According to DFT-PBE, CaNiAl9 [P63/mmc, hexagonal] has a volume per atom of 17.9 Å³ per atom. In experiments on it, the volume is 18.07 Å³/atom (diffraction).

At the DFT-PBEsol level, In6Te7 [P21/m, monoclinic] (pressurized to 2 GPa) shows a volume per atom of 28.5 Å³ per atom.

At the MACE-MPA-0 (machine-learned potential) level, Pb2TiSnO6 [Amm2, orthorhombic] shows a volume per atom of 13.8 Å³ per atom.

At the vdW-DF-C09 level, Mg6CdZnO8 [P2/m, monoclinic] ((010) biaxial strain, ε = +0.5%) shows a volume per atom of 10.1 Å³ per atom.

At the DFT-PBE level, Sr2TiSnO6 [P4/m, tetragonal] ((110) biaxial strain, ε = -1.5%) shows a volume per atom of 12.8 Å³ per atom.

At the r²SCAN+rVV10 level, wurtzite CdTe [P63mc, hexagonal] ((0001) biaxial strain, ε = +1.6%) shows a volume per atom of 35.4 Å³ per atom. In the lab, unstrained CdTe (F-43m) shows a volume of 34.01 Å³/atom (diffraction).

According to DFT (LDA), Ti4TaC5 [I4/mmm, tetragonal] has a volume per atom of 10.0 Å³ per atom.

At the PET-OMAD-S (machine-learned potential) level, Ga6InAlN8 [P-42m, tetragonal] shows a volume per atom of 11.7 Å³ per atom.

At the DFT-PBE level, SrMgHfTiO6 [F-43m, cubic] (pressurized to 2 GPa) shows a volume per atom of 12.6 Å³ per atom.

At the SevenNet-0 (machine-learned potential) level, NaCrSe2 [R-3m, rhombohedral] shows a volume per atom of 21.1 Å³ per atom. Experimentally, it has a volume of 20.34 Å³/atom (4 K, diffraction).

At the DFT-PBE level, NiSi [Fm-3m, cubic] shows a volume per atom of 13.3 Å³ per atom. When NiSi (Pnma) is measured, the volume is 12.09 Å³/atom (diffraction).

At the DFT-r2SCAN level, bcc Ta (pressurized to 2 GPa) shows a volume per atom of 18.0 Å³ per atom. When Ta (Im-3m) at ambient pressure is measured, the volume is 18.06 Å³/atom (diffraction).

According to PET-OMat-S+D3(BJ) (machine-learned potential), HfCl4 [P2/c, monoclinic] ((001) biaxial strain, ε = -0.75%) has a volume per atom of 27.1 Å³ per atom. Experiment gives unstrained HfCl4 (P2/c) a volume of 27.35 Å³/atom (diffraction).

According to DFT-r2SCAN, CdMnSe2 [Pm, monoclinic] has a volume per atom of 27.0 Å³ per atom.

According to DFT-PBEsol, Mn3OF5 [P-1] (+1.5% biaxial strain in the (001) plane) (remark: not the ground state) has a volume per atom of 12.3 Å³ per atom.

At the Tersoff (force field) level, ordered Ge0.1875Si0.8125 [Cm, monoclinic] ((001) biaxial strain, ε = +1.6%) shows a volume per atom of 20.9 Å³ per atom.